crystal  space group  case  theory  remark  result  lab value
hexagonal HRb  P6₃/mmc  -  AM05  -  volume 27 Å³ per atom  HRb (Fm-3m): volume = 27.50 Å³/atom (diffraction)
rhombohedral Ba₄HIN₂  R-3m  +2.25% uniaxial strain along [0001], other dimensions held  GGA-PBEsol  -  lowest optical phonon at the zone centre (negative if imaginary) 19.49 cm⁻¹  -
trigonal Hg₃SeTe₅Zn₃  P3m1  at 1.5 GPa  r²SCAN  without LO-TO splitting  top optical phonon 223 cm⁻¹  -
tetragonal NiV  P4/mmm  -  MS2  -  volume 12 Å³ per atom  -